formula  symmetry  system  functional  volume per atom [Å³/atom]  lab value
rhombohedral TiSSe  R-3m  -  r2SCAN+D3(BJ)  20.7  -
orthorhombic BaMg₂Sb₂  Fddd  -  GGA-PBEsol  32.5  BaMg2Sb2 (P-3m1): volume 31.92 Å³/atom (diffraction)
HfTi4Mn  C2/m  -1.2% biaxial strain in the (001) plane  HSE  16.4  -
rhombohedral PtNi  R-3m  (11-20) plane strained biaxially by +0.5%  r2SCAN+rVV10  13.3  -
hexagonal LaCuO₂  P6₃/mmc  (0001) plane strained biaxially by +1%  TM  18.2  unstrained LaCuO2 (R-3m): volume 18.10 Å³/atom (diffraction)
hexagonal Ti₆AlSb₂  P-62m  -  r2SCAN+SOC  18.3  -
orthorhombic In₂SeBrCl₃  Fmm2  -  GGA-PBEsol  30.2  -
tetragonal Ti₄TaC₄  I4/m  -  OFR2  11.4  -
hexagonal Rh₃Al  P6₃/mmc  -  PET-MAD-S 1.6 (machine-learned potential)  13.6  -
monoclinic Pb₆Se₃S₂  C2/m  -  r2SCAN+SOC  29.3  -
rhombohedral Zn₅S₄Te  R3m  pressure: 1.5 GPa  HSE  21.2  -
monoclinic PNO  Cc  -  DFT-LDA  12.0  -
tetrataenite (NiFe)  -  (110) plane strained biaxially by +1.5%  EAM (force field)  10.5  unstrained NiFe (P4/mmm): volume 11.49 Å³/atom (diffraction)
tetragonal Ta₂MoGa  P4/mmm  -  r2SCAN+SOC  16.5  -
rhombohedral Hf₃TaTi₆Ir₂  R3m  -  MACE-MPA-0 (machine-learned potential)  17.8  -
InGa3NP2As  Pmm2  +1.5% biaxial strain in the (001) plane  MACE-MPA-0 (machine-learned potential)  20.3  -
trigonal Zr₃Ta₂AlC₂  P3m1  -  r²SCAN  16.6  -
orthorhombic Ba₂Ni₃Ga  Pmm2  -  GGA-PBEsol  22.4  -
tetragonal Sr₂Fe₂OS₂Cl₂  I4/mmm  +1% axial strain in the [001] direction  r²SCAN  19.5  -
orthorhombic La₂GaSi₂  Immm  -  GGA-PBEsol  22.7  -
tetragonal MgGa₂Se₄ (magnesium gallium selenide)  P-42m  -  AM05  25.3  -
ThOHBr  R-3m  -  rVV10  18.3  -
orthorhombic Rb₂LiBi  Cmcm  -  r²SCAN  41.6  -
TiW2NbC2  Pm  -  MACE-MPA-0 (machine-learned potential)  12.9  -